DFT results

Crystal; Symmetry; System; Functional; Remark; Result; experiment
In2Ni; Fm-3m; -; LDA; -; "density of states within about 0.2 eV of the Fermi level 0.428 states/eV per atom; mean Fermi velocity 9.994 10⁵ m/s; shear modulus (Hill average) 42.04 GPa; Young's modulus (Hill average) 111.0 GPa; elastic constant C11 166.8 GPa; elastic constant C12 71.57 GPa"; -
CaGaMgO6Pt; R3; -; HSE06; -; "density of states within about 0.4 eV of the Fermi level 0.322 states/eV per atom; shear modulus (Hill average) 67.82 GPa; Young's modulus (Hill average) 181.0 GPa; elastic constant C11 301.3 GPa; elastic constant C12 158.2 GPa; elastic constant C13 129.4 GPa"; -
AlF5Mn; Immm; under biaxial strain of +0.8% in the (100) plane; r2SCAN; without LO-TO splitting; highest zone-center phonon frequency 693 cm⁻¹; -
Hf3SeS; Cmcm; -; r2SCAN+rVV10; -; theoretical band gap 0.00 eV; -
LaRu2GeP; I4mm; +2% biaxial strain in the (001) plane; r2SCAN+D3(BJ)-ATM; -; "density of states within about 0.2 eV of the Fermi level 0.394 states/eV per atom; energy relative to the unstrained cell 13.42 meV/atom; mean in-plane stress, positive in tension 6.046 GPa"; -
P3S2SbSe4; Cm; -; HSE06+D3(BJ); -; formation energy -0.08 eV per atom; -
silicon(IV) oxide; Ibam; uniaxial strain ∥ [100]: -2.4%; r2SCAN+D4; -; "mean electronic relative permittivity 2.380; long-wavelength refractive index (mean over directions) 1.543"; "unstrained SiO2 (quartz, P3121): refractive index = 1.544 (optical frequencies); unstrained SiO2 (α-quartz, P3121): electronic permittivity = 2.4"
CdGaSbSe; R3m; -3% (0001) biaxial strain, out-of-plane dimension fixed; r2SCAN0; -; theoretical band gap 1.84 eV; -
AlC4Ca2; I4/mmm; -; PBEsol; -; lowest optical phonon at the zone centre (negative if imaginary) -260.6 cm⁻¹; -
AlMoTiZn; Pmmm; -; r2SCAN; -; "density of states within about 0.2 eV of the Fermi level 0.461 states/eV per atom; mean Fermi velocity 4.499 10⁵ m/s; Drude plasma energy (mean over directions) 4.593 eV; resistivity times mean free path, ρλ (mean over directions) 12.87 10⁻¹⁶ Ω m²"; -
Al2GaN3; P4/nmm; at 10 GPa; PET-OMAD-S (machine-learned potential); -; volume 8.4 Å³ per atom; -
PtSe6SnV; Cm; -; optB86b-vdW; doubtful: it includes the strain energy of another functional's geometry; formation energy -0.42 eV per atom; -
Be2C3; Pnnm; uniaxial strain ∥ [010]: +1.2%; PBEsol; -; static dielectric constant 13.3; -
chalcopyrite silver gallium diselenide; -; uniaxial strain ∥ [110]: +1.6%; PET-OMAD-S+D3(BJ) (machine-learned potential); -; lowest optical phonon at the zone centre (negative if imaginary) 13.32 cm⁻¹; -
ordered Mg0.2Hg0.8S0.2Te0.8; Imm2; -; PET-MAD-S 1.6 (machine-learned potential); -; formation energy -0.42 eV per atom; -
O4PbSi; I-4; -; LDA; -; theoretical band gap 1.96 eV; -
CsNaSe; P-6m2; -; vdW-DF3-opt1; -; formation energy -1.10 eV per atom; -
InGeSb; P63mc; on the lattice of InSnSb; LDA; -; density of states within about 0.2 eV of the Fermi level 0.415 states/eV per atom; -
Nb8V; I4/mmm; -; SCAN+rVV10; -; density of states within about 0.2 eV of the Fermi level 1.440 states/eV per atom; -
ordered LaPtI0.25Br0.75; Cm; -; r2SCAN+D3(BJ); doubtful: two programs disagree under rVV10; mean electron effective mass 5.53 electron masses; -
tetragonal KN3; I4/mcm; -; PBEsol; -; volume 16.2 Å³ per atom; volume = 16.62 Å³/atom (diffraction)
Ir2ZnZr; P4/mmm; under biaxial strain of -0.75% in the (110) plane; HSE12s; -; volume 15.2 Å³ per atom; -
N3VZr2; C2/m; -; HSE06; -; net magnetic moment 0.37 μB per atom; -
MgCd2BeS4; Pm; -; r2SCAN; -; volume 21.7 Å³ per atom; -